Crystal & Space group & Functional & Shear modulus G [GPa] & Young's modulus [GPa] & experiment \\
\hline
zinc-blende GeSi & - & r²SCAN & 64 & 153 & - \\
orthorhombic RhNi2P & Cmcm & r²SCAN & 76 & 205 & - \\
orthorhombic GaFe2Y & Pmma & r²SCAN & 55 & 136 & - \\
monoclinic AlP3O9 & Cc & r²SCAN+rVV10 & 66 & 154 & - \\
triclinic SnAgF6 & P-1 & r²SCAN & 14 & 35 & - \\
Hf6CoGa2 & P-62m & r²SCAN & 68 & 173 & - \\
tetragonal FeTi3As2 & P-4m2 & r²SCAN & 61 & 160 & - \\
L12 Ti3Al & Pm-3m & r²SCAN & 68 & 169 & Ti3Al (P63/mmc): shear modulus 59 GPa; Ti3Al (α2, P63/mmc): Young's modulus 145 GPa \\
monoclinic Sn2MnLu2 & C2/m & r²SCAN & 43 & 109 & - \\
monoclinic WNiO4 & P2/c & r²SCAN+U & 75 & 196 & - \\
tetragonal Cu2CaO2 & I41/amd & r²SCAN+rVV10 & 33 & 89 & - \\
hexagonal Sn3AgHf5 & P63/mcm & r²SCAN & 61 & 157 & - \\
tetragonal Li2GeVO5 & P4/nmm & r²SCAN & 56.2 & 143 & - \\
tetragonal MnCd2Te3 & I-4m2 & r²SCAN & 14 & 37 & - \\
hexagonal AlNiZr & P-62m & r²SCAN & 77 & 197 & - \\
orthorhombic IrLaO3 & Pnma & r²SCAN & 55 & 150 & - \\
orthorhombic Zr3Nd2O8Cl2 & Pbcn & r²SCAN+rVV10 & 41 & 104 & - \\
cubic MgNaH3 & - & r²SCAN & 32 & 75 & - \\
triclinic CuDy2Ge4O12 & P-1 & r²SCAN & 44 & 116 & - \\
orthorhombic InGeAs & Imm2 & r²SCAN+rVV10 & 34 & 87 & - \\
CrGeSbO6 & P-421m & r²SCAN+U & 115 & 293 & - \\
rhombohedral SrBa3N2F2 & R3m & r²SCAN & 26 & 67 & - \\
In5As3S3 & Pmm2 & r²SCAN+rVV10 & 15 & 39 & - \\
L21 ZnCo2Ge & - & r²SCAN & 85 & 221 & - \\